Cs₂AgRhF₆ (Fm-3m, #225) was studied in DFT-PBEsol, where its isotropic Poisson ratio (VRH) equals 0.358, its vL (polycrystal) equals 3.571 km s⁻¹, its transverse elastic wave velocity in the polycrystal equals 1.680 km s⁻¹ and its Debye temperature from elastic constants equals 219.3 K.
CaLaPdCu (Amm2, #38) was studied in DFT-PBEsol, where its isotropic Poisson ratio (VRH) equals 0.332, its vL (polycrystal) equals 3.689 km s⁻¹, its transverse elastic wave velocity in the polycrystal equals 1.849 km s⁻¹ and its Debye temperature from elastic constants equals 215.4 K.
Within DFT-PBEsol, cubic CdTe (at a pressure of 2 GPa) is found to have an isotropic Poisson ratio (VRH) of 0.382, a vL (polycrystal) of 3.347 km s⁻¹, a transverse elastic wave velocity in the polycrystal of 1.461 km s⁻¹ and a Debye temperature from elastic constants of 153.5 K. Measurements on CdTe (F-43m) at ambient pressure find a Debye temperature of 161 K (calorimetric, low-temperature heat capacity). Measurements on CdTe (zincblende, F-43m) at ambient pressure find a Poisson's ratio of 0.41, a longitudinal speed of sound of 3.4 km/s (300 K) and a transverse speed of sound of 1.7 km/s (300 K).
Ba2AuAs (Fm-3m) was studied in DFT-PBEsol, where its isotropic Poisson ratio (VRH) equals 0.260, its vL (polycrystal) equals 3.108 km s⁻¹, its transverse elastic wave velocity in the polycrystal equals 1.770 km s⁻¹ and its Debye temperature from elastic constants equals 188.3 K.
Within PET-OMAD-S (machine-learned potential), Tl₂SBr₆ (Fm-3m, #225) is found to have an isotropic Poisson ratio (VRH) of 0.302, a vL (polycrystal) of 2.348 km s⁻¹, a transverse elastic wave velocity in the polycrystal of 1.251 km s⁻¹ and a Debye temperature from elastic constants of 136.7 K.
Sc₄N₃ (Pm-3m, #221) was studied in hybrid DFT (HSE06), where its isotropic Poisson ratio (VRH) equals 0.197, its vL (polycrystal) equals 9.398 km s⁻¹, its transverse elastic wave velocity in the polycrystal equals 5.777 km s⁻¹ and its Debye temperature from elastic constants equals 808.3 K.
B1 CsI was studied in DFT-PBEsol, where its isotropic Poisson ratio (VRH) equals 0.307, its vL (polycrystal) equals 2.035 km s⁻¹, its transverse elastic wave velocity in the polycrystal equals 1.074 km s⁻¹ and its Debye temperature from elastic constants equals 93.48 K. In experiments on CsI (CsCl structure, Pm-3m), the transverse speed of sound is 1.267 km/s (polycrystal, derived from elastic constants and density, VRH average). In experiments on CsI (CsCl type, Pm-3m), the Poisson's ratio is 0.26, the longitudinal speed of sound is 2.225 km/s (286 K, Hill average of single-crystal elastic constants, ultrasonic pulse) and the Debye temperature is 116.4 K (286 K, from elastic constants, Hill average from single-crystal constants, ultrasonic pulse).
WRh (Pmma) was studied in DFT-PBEsol, where its isotropic Poisson ratio (VRH) equals 0.282, its vL (polycrystal) equals 5.709 km s⁻¹, its transverse elastic wave velocity in the polycrystal equals 3.144 km s⁻¹ and its Debye temperature from elastic constants equals 428.5 K.
MoRh₂Cu (Pmmm, #47) was studied in DFT-PBEsol, where its isotropic Poisson ratio (VRH) equals 0.301, its vL (polycrystal) equals 6.141 km s⁻¹, its transverse elastic wave velocity in the polycrystal equals 3.274 km s⁻¹ and its Debye temperature from elastic constants equals 458.1 K.
Within HISS, IrGe (P2₁3, #198) is found to have an isotropic Poisson ratio (VRH) of 0.380, a vL (polycrystal) of 4.701 km s⁻¹, a transverse elastic wave velocity in the polycrystal of 2.072 km s⁻¹ and a Debye temperature from elastic constants of 288.2 K. In experiments on IrGe (Pnma), the Debye temperature is 160 K (polycrystal, calorimetric, T^3 term of normal-state low-temperature heat capacity).
PtSe2 (Fd-3m) was studied in DFT (r2SCAN), where its isotropic Poisson ratio (VRH) equals 0.286, its vL (polycrystal) equals 3.155 km s⁻¹, its transverse elastic wave velocity in the polycrystal equals 1.727 km s⁻¹ and its Debye temperature from elastic constants equals 199.1 K.
Within DFT-PBEsol, Ba₂TiPtO₆ (Fm-3m, #225) is found to have an isotropic Poisson ratio (VRH) of 0.275, a vL (polycrystal) of 6.200 km s⁻¹, a transverse elastic wave velocity in the polycrystal of 3.452 km s⁻¹ and a Debye temperature from elastic constants of 491.1 K.